Calculated properties

orthoferrite YFeO3 | HSEsol | lattice constant a: 5.545 Å | lattice constant b: 7.537 Å | lattice constant c: 5.230 Å [expt.: a = 5.282, b = 5.595, c = 7.605 Å (orthorhombic perovskite, Pbnm setting, on the paper's own axes)]
B1 RbCl | r2SCANh | theoretical band gap: 6.25 eV [expt.: band gap = 8.2 eV (NaCl type)]
marokite (CaMn2O4) | PBE | formation energy: -2.10 eV/atom
filled skutterudite EuOs4Sb12 | LDA | lattice constant a: 9.251 Å [expt.: a = 9.319 Å (filled skutterudite)]
Co3O4 (Fd-3m, No. 227) | r2SCAN+U | formation energy: -1.31 eV/atom [expt.: formation enthalpy = -854 kJ/mol, or -1.26 eV/atom (298 K)]
CaBi2 (Cmcm) | RPBE | longitudinal speed of sound: 2.65 km/s | transverse speed of sound: 1.41 km/s | Debye temperature: 145 K [expt.: Debye temperature = 157 K (orthorhombic ZrSi2 type, single crystal, calorimetric, low-temperature specific heat in 500 Oe)]
RbClO3 (R3m) | HSEsol | volume: 17.1 Å³/atom [expt.: volume = 17.51 Å³/atom (diffraction)]
cubic NiSe2 | vdW-DF3-opt2 | lattice constant a: 5.898 Å [expt.: a = 5.95 Å (pyrite type)]